Calculations on KCuCdTe2 [#119] with r²SCAN+rVV10 yield an average volume per atom of 28.7 A^3/atom.
With r²SCAN+rVV10, we obtain for Zn3TeO6 [#146] an average volume per atom of 10.6 A^3/atom. Measurements on Zn3TeO6 (C2/c) find a volume of 11.32 Å³/atom (293 K, diffraction).
With r2SCAN, we obtain for KScSn2O6 [#12] an average volume per atom of 14.8 A^3/atom.
With optB86b-vdW, we obtain for r-BN [R3m] an average volume per atom of 8.9 A^3/atom. Measurements on BN (F-43m) find a volume of 5.91 Å³/atom (diffraction).
With r2SCAN, we obtain for AlTiTaO6 [#113] an average volume per atom of 10.4 A^3/atom.
Calculations on La2CCl2 [R-3m] with r²SCAN+D4 yield an average volume per atom of 26.4 A^3/atom.
Calculations on Li3Ge4Br11 [#2] with r²SCAN+D4 yield an average volume per atom of 28.7 A^3/atom.
With r2SCAN, we obtain for NaYSnF6 [#143] an average volume per atom of 13.2 A^3/atom.
With r2SCAN, we obtain for VSbO4 [Pnna] an average volume per atom of 12.5 A^3/atom.
Calculations on Ba4Sb2O [#129] with r2SCAN yield an average volume per atom of 36.6 A^3/atom. In the lab, Ba4Sb2O (I4/mmm) shows a volume of 33.55 Å³/atom (diffraction).
Calculations on HgC2O2F3 [#2] with r²SCAN+rVV10 yield an average volume per atom of 13.5 A^3/atom. As measured, HgC2O2F3 (C2/c) has a volume of 14.75 Å³/atom (diffraction).
Calculations on YPd2In [#194] with r2SCAN yield an average volume per atom of 20.0 A^3/atom.